Computed values

crystal	space group	theory	result	expt.
K2GeTeO6	R3	r2SCANh	theoretical direct band gap 4.90 eV; D_calc 4.41 g/cm3	-
HgSiN2	Pna2_1	HSE06 hybrid DFT	theoretical direct band gap 2.13 eV	-
Cs4I3F	I-4m2	HSE06 hybrid DFT	theoretical direct band gap 4.64 eV	-
ThOSe	P2_13	DFT (PBE)	theoretical direct band gap 3.04 eV	ThOSe (P4/nmm): band gap 1.65 eV (single crystal, single-crystal optical absorption)
TiZr2S6	P-31m	HSE06 hybrid DFT	theoretical direct band gap 1.89 eV	-
RaBa2Sb2	Pnma	HSE06 hybrid DFT	theoretical direct band gap 0.84 eV	-
CdNaRbTe2	Cccm	HSEsol	theoretical direct band gap 2.22 eV; D_calc 4.51 g/cm3; E_compound − E_competing phases 0 meV per atom	-
Sn2Ge5Te2I10	P-3m1	HSE06 hybrid DFT	theoretical direct band gap 1.27 eV	-